{"formula": "Ta2Zr5", "sg": "I4/mmm", "xc": "PBEsol", "remark": "without LO-TO splitting", "maximum zone-center phonon frequency (no LO-TO splitting) [cm-1]": 183}
{"formula": "zinc blende ZnO", "case": "-1.2% strain applied along the [001] axis", "xc": "Tersoff (force field)", "remark": "without LO-TO splitting", "maximum zone-center phonon frequency (no LO-TO splitting) [cm-1]": 687, "experiment": "ZnO (P63mc): highest zone-centre phonon 552 cm⁻¹ (the silent B1 mode, at 10 K, by inelastic neutron scattering, on a single crystal)"}
{"formula": "LiNbO3-type magnesium titanium trioxide", "xc": "HSE06", "remark": "without LO-TO splitting", "maximum zone-center phonon frequency (no LO-TO splitting) [cm-1]": 815, "experiment": "MgTiO3 (R-3): highest zone-centre phonon 714 cm⁻¹ (powder, 293 K, Raman spectroscopy)"}
{"formula": "SrRb2O2", "sg": "No. 164", "xc": "PBEsol", "remark": "without LO-TO splitting", "maximum zone-center phonon frequency (no LO-TO splitting) [cm-1]": 365}
{"formula": "Au2RbCs3Sb2", "sg": "No. 6", "xc": "PBEsol", "remark": "without LO-TO splitting", "maximum zone-center phonon frequency (no LO-TO splitting) [cm-1]": 177}
{"formula": "Ga2AlAsSb2", "sg": "Imm2", "xc": "WC", "remark": "without LO-TO splitting", "maximum zone-center phonon frequency (no LO-TO splitting) [cm-1]": 329}
{"formula": "Zn3Cu2PtZr3", "sg": "No. 189", "xc": "PET-OMat-S (machine-learned potential)", "remark": "doubtful: it relaxed to a cell whose proportions differ from the given one's by over 8%; without LO-TO splitting", "maximum zone-center phonon frequency (no LO-TO splitting) [cm-1]": 219}
{"formula": "ScSeF", "sg": "C2/m", "case": "on the lattice of InSeF", "xc": "r2SCAN+D3(BJ)", "remark": "without LO-TO splitting", "maximum zone-center phonon frequency (no LO-TO splitting) [cm-1]": 416}
{"formula": "ZnSe", "sg": "R3m", "case": "+2% biaxial strain in the (0001) plane", "xc": "HSE06", "remark": "without LO-TO splitting", "maximum zone-center phonon frequency (no LO-TO splitting) [cm-1]": 232, "experiment": "unstrained ZnSe (zincblende, F-43m): highest zone-centre phonon 207 cm⁻¹ (Raman scattering)"}
{"formula": "PtAg3", "sg": "Pm-3m", "case": "+2% biaxial strain in the (111) plane, other dimensions held", "xc": "PET-OMAD-S (machine-learned potential)", "remark": "without LO-TO splitting", "maximum zone-center phonon frequency (no LO-TO splitting) [cm-1]": 171}
{"formula": "RhMg2Sr", "sg": "No. 160", "xc": "PBEsol", "remark": "without LO-TO splitting", "maximum zone-center phonon frequency (no LO-TO splitting) [cm-1]": 319}
{"formula": "ZnMnP2O7", "sg": "No. 5", "xc": "SevenNet-l3i5 (machine-learned potential)", "remark": "without LO-TO splitting", "maximum zone-center phonon frequency (no LO-TO splitting) [cm-1]": 1046}